1. Co₂B (dicobalt boride) (space group No. 140): r²SCAN+rVV10 net moment 0.88 μB/atom; vs expt.: saturation moment per atom 0.507 μB (printed per 3d atom)
2. TiAgSn (space group F-43m): HSE06 hybrid DFT (remark: not the ground state) net moment 0.33 μB/atom
3. GdGaO₃ (gadolinium orthogallate) (space group No. 12): HISS net moment 1.40 μB/atom
4. PdNi2Al (space group P4/mmm), at 5 GPa: HSE06 hybrid DFT net moment 0.32 μB/atom
5. Fe6ZnGe (space group P4/mmm), +1.6% biaxial strain in the (001) plane: DFT (PBEsol) net moment 1.72 μB/atom
6. TiCoGe (space group P-6m2): r²SCAN+rVV10 net moment 0.27 μB/atom
7. Mo₂O₂IBr₃ (space group No. 1): r²SCAN+rVV10 (remark: doubtful) net moment 0.34 μB/atom
8. CoSe₂ (cobalt diselenide) (space group No. 58), cell parameters taken from CoTe₂: DFT-LDA net moment 0.15 μB/atom
9. Mn3FeNi2 (space group P4/mmm), +3% biaxial strain in the (110) plane, other dimensions held: r2SCAN meta-GGA net moment 2.62 μB/atom
10. Zn₅NiO₆ (space group No. 12), [100], [010] shear strain component = +1.5%: AM05 net moment 0.17 μB/atom
11. Co2P2O7 (space group C2/m): DFT (PBEsol) net moment 0.55 μB/atom
12. LaPdMnGe₂ (space group No. 119): r²SCAN+rVV10 net moment 0.83 μB/atom
13. Ru₂Co₂PtNi (space group No. 123): DFT-LDA net moment 0.57 μB/atom
14. CoNi₂Ga (space group No. 123), -3% strain applied along the [001] axis: rVV10 net moment 0.49 μB/atom
15. Rb₂VCl₃F (space group No. 71), [001] axis strained by +2.4%, remaining dimensions unchanged: mBEEF (remark: not the ground state) net moment 0.43 μB/atom
16. L12 Mn3Pt (space group Pm-3m), +1.2% uniaxial strain along [110]: DFT (PBEsol) (remark: doubtful) net moment 0.28 μB/atom
17. BaSrLaRuO₆ (space group No. 146), +3% strain applied along the [112̄0] axis: SCAN0 (remark: not the ground state) net moment 0.30 μB/atom
18. Fe₃Cu (space group No. 194): r2SCAN meta-GGA net moment 2.10 μB/atom
19. MnNi₅ (space group No. 65), cell parameters taken from TaNi₅: DFT-LDA net moment 0.96 μB/atom
20. Mn3AgAs (space group P-4m2): DFT-LDA net moment 0.00 μB/atom
21. MnFeAl (space group No. 129): rMS-RPBEl net moment 0.77 μB/atom
22. MnCo₃ (space group No. 221): DFT (PBEsol) net moment 0.31 μB/atom; vs expt.: Co0.75Mn0.25 (alloy, Fm-3m): saturation moment per atom 0.5 μB (magnetisation)
23. CoNi₃In₄ (space group No. 229): PBEsol+SOC net moment 0.14 μB/atom
24. epsilon-tricobalt nitride, -0.75% strain applied along the [0001] axis: HSE06 hybrid DFT net moment 1.51 μB/atom